| compound | symmetry | case | functional | remark | volume [Å³ per atom] | experiment |
|---|---|---|---|---|---|---|
| orthorhombic Zr3NiGe2Si2 | Pmm2 | at 10 GPa | BEEF-vdW | - | 16.2 | - |
| Fe11Si5 | Pm-3m | - | HISS | doubtful | 12.2 | - |
| tetragonal Hf3Ge2 | P4/mbm | -3.6% biaxial strain in the (001) plane | SG4 | - | 17.6 | - |
| tetragonal RbZn4As3 | P4/mmm | +1% biaxial strain in the (001) plane | MACE-MPA-0 (machine-learned potential) | - | 23.7 | unstrained RbZn4As3 (P4/mmm): volume 22.52 Å³/atom (200 K, diffraction) |
| arsenopyrite-type RhSb2 | - | +1.2% uniaxial strain along [100] | PET-MAD-S 1.6 (machine-learned potential) | - | 22.4 | unstrained RhSb2 (P21/c): volume 21.58 Å³/atom (diffraction) |
| orthorhombic Na2PbI4 | Imma | Imma order with 62% unlike pairs | DFT-r2SCAN | - | 38.6 | - |
| tetragonal Fe3Ir4Si | I4/mmm | - | DFT-PBEsol | not the ground state | 12.8 | - |
| triclinic ordered PdTe0.5Se0.5S | P1 | +0.5% biaxial strain in the (001) plane | DFT-PBEsol | - | 21.2 | - |